Calculated properties

Task: estimate the PET-MAD-S 1.6 (machine-learned potential) result for KScTe2 (space group R-3m).
Answer: volume 32.5 Å³/atom

Q: What does GGA-PBEsol give for zinc blende BAs (at 6 GPa)?
A: The theoretical smallest direct gap is 3.310 eV.
In the lab, BAs (zinc blende, F-43m) at ambient pressure shows a smallest direct gap of 4.12 eV (300 K, spectroscopic ellipsometry).

Q: What does PET-OMAD-S (machine-learned potential) give for Mg3TiB8 (space group P6/mmm)?
A: The elastic constant C44 is 110.0 GPa, the highest zone-centre vibration of the computed cell is 808.7 cm⁻¹, the energy of mixing from MgB2 and TiB2 in the P6/mmm structure is 48.96 meV/atom, the Poisson's ratio (Hill average) is 0.165, the longitudinal speed of sound in a polycrystal is 10.94 km/s and the transverse speed of sound in a polycrystal is 6.931 km/s.

Task: estimate the GGA-PBEsol result for δ-HfN ((001) in-plane biaxial strain of +1%).
Answer: volume 11.6 Å³/atom
When unstrained HfN (Fm-3m) is measured, the volume is 11.53 Å³/atom (diffraction).

Task: estimate the GGA-PBEsol result for KMgH3 (space group Pm-3m).
Answer: volume 12.6 Å³/atom
Experimentally, KMgH3 (Pm-3m) has a volume of 13.04 Å³/atom (diffraction).

Task: estimate the GGA-PBEsol result for diamond cubic Si (space group Fd-3m).
Answer: bulk modulus 94 GPa
As measured, it has a bulk modulus of 98 GPa (diamond).

Q: What does r²SCAN give for 4H-Ag (space group P63/mmc) (at 2.5 GPa)?
A: The volume is 17.0 Å³/atom.
In experiments on Ag (P63/mmc) at ambient pressure, the volume is 18.04 Å³/atom (diffraction).

Q: What does SevenNet-l3i5 (machine-learned potential) give for InGa2N3 (space group I-4m2)?
A: The volume is 13.1 Å³/atom.